DFT results

| Formula | Symmetry | Case | Functional | Remark | Computed band gap Eg [eV] | measured |
|---|---|---|---|---|---|---|
| GaInAl2N4 | P4/mmm | - | HSE06@PBE | - | 2.38 | - |
| BiSbSe3 | - | sheet | HSE06 | - | 1.18 | - |
| beta-InSe | P6_3/mmc | - | LDA (VWN) | - | 0.15 | band gap 1.34 eV (single crystal, 17 K, optical absorption edge) |
| Ru3Ir2NiCu2 | C222 | - | SCAN | - | 0.00 | - |
| ZnTe | F-43m | - | PW91 | - | 1.09 | band gap 2.26 eV |
| RbBr | Fm-3m | in the RbI lattice | AM05 | - | 3.89 | unstrained RbBr (rock salt, Fm-3m): band gap 7.2 eV (mostly low-temperature values) |
| wurtzite ZnSe | P63mc | - | MS2 | - | 1.73 | band gap 2.83 eV (wurtzite, 300 K) |
| Sn3Si5 | Cmm2 | -1% uniaxial strain along [100] | LDA | - | 0.00 | - |
| TaVO5 | I4mm | - | rSCAN | - | 0.38 | - |
| Sr2OI2 | Ibam | +0.5% biaxial strain parallel to (100) | HSE06@PBE | doubtful: the step to a band edge, which was taken from another method's bands, may not hold here | 4.33 | - |
| CrVO4-type PVO4 | - | nonmagnetic calculation | r²SCAN | - | 0.00 | - |
| K2S3 | Cmc2_1 | +3% biaxial strain in (001), no Poisson relaxation | HSE06@PBE | - | 2.32 | - |